First-principles data

crystal, symmetry, lab value, theory, remark, result
GdTeI, #59, -, r2SCAN+rVV10, -, ΔH_f -1.62 eV per atom
Hg₂PtCl₇, #2, -, r2SCAN+rVV10, -, atomic volume 25.1 Å³ per atom
Zn-doped (10^17.9 cm⁻³) GaAs alloyed with 40% GaP and grown at 1000 °C with an anion share of 0.7, -, -, VASP (PBEsol with hybrid band edges), -, log₁₀(p/cm⁻³) 17.81; acceptor depth 0.0314 eV; solute supersaturation Δμ -1.09 eV
1T-PtSe2, P-3m1, volume = 20.18 Å³/atom (diffraction), r2SCAN+D4, -, atomic volume 21.6 Å³ per atom
BeGaAlTe4, I-4, -, r2SCAN+rVV10, -, net magnetization 0.00 Bohr magnetons per atom
Ta₂Os, #129, -, r2SCAN meta-GGA, -, ΔH_f -0.06 eV per atom
thallium tantalum selenide (Tl₃TaSe₄), #217, -, r2SCAN+rVV10, -, atomic volume 30.5 Å³ per atom
Y₂Ru₂Al, #139, -, r2SCAN meta-GGA, -, atomic volume 20.2 Å³ per atom
TlTmTe2, R-3m, -, r2SCAN+rVV10, -, ΔH_f -1.21 eV per atom
BaHf(BO₃)₂, #167, -, G0W0@r2SCAN, -, G0W0-corrected r2SCAN minimum direct band gap 7.73 eV; direct QP gap minus fundamental QP gap (G_0W_0 from r2SCAN) 0.00 eV
N-doped (10^16.89 cm⁻³) ZnSe alloyed with 7% ZnS and grown at 1000 °C with an anion share of 0.31, -, -, VASP (PBEsol), "in holes, at the solubility limit", common logarithm of the doping limit per cubic centimetre 17.72
aluminium oxychloride (AlOCl), #59, -, HSE06 hybrid DFT, -, calculated E_g (direct) 7.61 eV